Calculated properties

crystal, space group, case, functional, result, experimental value
rhombohedral Be9Cu8Zr2, R-3m, -, PBE, density 6.07 g cm⁻³; energy above the convex hull of competing phases -6 meV per atom; atomization energy per atom 4.09 eV/atom; D(EF) 0.32 per eV per atom, -
hexagonal ErRhSn, P-62m, -, PBE, formation energy from the elements -0.89 eV/atom, -
trigonal F6K2Rh, P-3m1, -, HSE06, calculated smallest valence-to-conduction band separation at the same k-point 2.36 eV, -
spinel Cu2GeO4, I4_1/amd, "double counting: following, kelvin: 600", PBEsol+DMFT at 600 K, relative DMFT spectral weight of the magnetic ions at the poorer gap edge (taken as 0 for no gap or a gap set by a wide band) 45 %, -
orthorhombic BFeV, Cmcm, -, r2SCAN, density 6.58 g cm⁻³; energy above the convex hull of competing phases 50 meV per atom; atomization energy per atom 5.74 eV/atom, -
KBiSe2, R-3m, start: r²SCAN, G₀W₀@r2SCAN, "smallest direct energy gap from single-shot GW with r²SCAN orbitals and eigenvalues 2.33 eV; ΔEg (direct minus fundamental, G0W0 from r²SCAN) 0.37 eV", "KBiSe2 (alloy, Fm-3m): band gap 0.84 eV (diffuse reflectance)"
triclinic Fe3Mg3O12Ti2, P1, -, r2SCAN, formation energy from the elements -2.47 eV/atom, -
tetragonal LuRu2Si2, I4/mmm, -, r2SCAN, density 8.93 g cm⁻³; energy above the convex hull of competing phases -123 meV per atom; atomization energy per atom 6.18 eV/atom; D(EF) 0.43 per eV per atom, -
ScFe2Si2, Pbcm, element: Fe, r2SCAN, electric field gradient Vzz at the Fe site -4.72 10²¹ V/m²; field-gradient asymmetry (Vxx − Vyy)/Vzz at the Fe nucleus 0.24, -
monoclinic CdF2MnO, Cc, -, r2SCAN+U, largest atomic magnetic moment 4.12 Bohr magnetons; saturation magnetisation μ_0M_s 0.00 T; magnetic energy difference ΔE = E_other − EFM (lowest-energy other order) -36.5 meV per magnetic atom, -
AgBe2(BO3)F2, R32, -, r2SCAN, formation energy from the elements -2.58 eV/atom, -
MoOCl, P21/m, -, r2SCAN+rVV10, formation energy from the elements -1.47 eV/atom, -